[GW (G₀W₀@LDA)] cubic strontium titanium trioxide, -3% [001] uniaxial strain, lateral dimensions fixed: calculated bandgap energy = 3.41 eV; vs experimental value: unstrained SrTiO3 (perovskite, Pm-3m): band gap 3.3 eV
[PBEsol] VTiCN [R3m], -1.2% uniaxial deformation along [0001]: atomic volume = 9.0 Å3/atom
[GFN1-xTB (tight binding)] InGaAlP3 [P3m1], -0.75% uniaxial deformation along [1-100]: min. optical phonon freq. at Γ (imag. as negative) = 49.69 cm⁻¹
[PET-OMAD-S (machine-learned potential)] elemental silicon (Si) [Ia-3], -2% (001) biaxial strain (remark: without LO-TO splitting): maximum zone-center phonon frequency (no LO-TO splitting) = 485 cm⁻¹; vs experimental value: unstrained Si (Fd-3m): highest zone-centre phonon 521 cm⁻¹ (at room temperature, by Raman spectroscopy)
[PW91] PbSiGe2 [P-4m2], +1% uniaxial strain along [110] (remark: doubtful): average DOS within approximately ±0.2 eV of the Fermi level = 0.080 states/eV per atom
[PBE] CuGaSi [P4/nmm], -3% (001) biaxial strain (remark: doubtful): energy relative to the unstrained structure = 6.998 meV per atom
[r2SCAN+D3(BJ)] Sn3S2Se4 [P3m1], +1.5% uniaxial strain along [1-100]: atomic volume = 25.3 Å3/atom
[PET-OMat-S (machine-learned potential)] Ba2ZrPbO6 [P4/mmm], -0.5% biaxial strain in the (110) plane: atomic volume = 15.7 Å3/atom
[r2SCAN] WMo2 [P-3m1] (remark: without LO-TO splitting): maximum zone-center phonon frequency (no LO-TO splitting) = 242 cm⁻¹
[r2SCAN] Hf3CN2 [P6322], (0001) in-plane biaxial strain of +2.4%, no out-of-plane cell relaxation: average DOS within approximately ±0.4 eV of the Fermi level = 0.263 states/eV per atom, energy relative to the unstrained structure = 27.86 meV per atom, half-trace of the in-plane stress tensor (compression negative) = 15.24 GPa
[PBEsol] ThOs2Si2 [I4/mmm], +3% [001] uniaxial strain, lateral dimensions fixed: calculated bandgap energy = 0.00 eV
[r2SCAN] alpha′-Ag3In [Pm-3m] (remark: without LO-TO splitting): maximum zone-center phonon frequency (no LO-TO splitting) = 149 cm⁻¹
[PBE+D3(BJ)] ZnSiO3 [Cm] (remark: doubtful: it includes the strain energy of another functional's geometry): E_f = -1.96 eV/atom; vs experimental value: ZnSiO3 (phase not stated): formation enthalpy -1262 kJ/mol
[PBE] Ca2Ni5Ga6Al6 [R-3m]: highest spin magnetic moment among all atomic sites = 0.000 μB
[rSCAN] ordered Ga0.5Al0.5Sb [Cm], [100]–[010] shear strain: +6.75% (remark: doubtful): effective mass of electrons = 0.13 m₀
[CHGNet 0.3.0 (machine-learned potential)] bcc Fe [Im-3m]: isotropic aggregate VP = 4.226 km s⁻¹, polycrystalline transverse sound velocity = 1.786 km s⁻¹, Debye temperature ΘD from the average sound velocity = 266.1 K; vs experimental value: longitudinal speed of sound 5.85 km/s (293 K, isotropic solid), transverse speed of sound 3240 m/s (293 K), Debye temperature 453 K (calorimetric, fitted to heat capacity curve)
[WC] KScZr2O6 [Amm2]: calculated Eg^dir = 3.755 eV
[GW (G₀W₀@PBE)] ordered In0.5Ga0.5S0.25Se0.75 [P3m1], P = 1 GPa: calculated Eg^dir = 1.370 eV
[PET-OMat-S (machine-learned potential)] MgCoO2 [Pmn21], -1% (010) biaxial strain: atomic volume = 12.2 Å3/atom
[LDA] K2MnCoF6 [P4/mmm], +0.8% uniaxial deformation along [100] (remark: not the ground state): average DOS within approximately ±0.2 eV of the Fermi level = 0.554 states/eV per atom, spin polarization near the Fermi level = -70.51 %, highest spin magnetic moment among all atomic sites = 4.413 μB
[PET-MAD-S 1.6 (machine-learned potential)] barium calcium tungsten oxide (Ba2CaWO6) [I4/m]: atomic volume = 14.8 Å3/atom; vs experimental value: volume 14.76 Å³/atom (diffraction)
[PBEsol] zinc-blende HfC [F-43m], +2.4% uniaxial strain along [111]: calculated bandgap energy = 0.19 eV
[PBE] InGaAlAs3 [P3m1]: polycrystalline shear modulus in the Voigt-Reuss-Hill approximation = 32.04 GPa, VRH-averaged elastic modulus E = 80.32 GPa, single-crystal elastic constant C11 = 101.3 GPa, single-crystal elastic constant C12 = 36.60 GPa, single-crystal elastic constant C13 = 25.52 GPa, single-crystal elastic constant C33 = 110.5 GPa
[PBE] BaAlSiH [P3m1], (0001) in-plane biaxial strain of -2.4%, no out-of-plane cell relaxation (remark: without LO-TO splitting): maximum zone-center phonon frequency (no LO-TO splitting) = 1277 cm⁻¹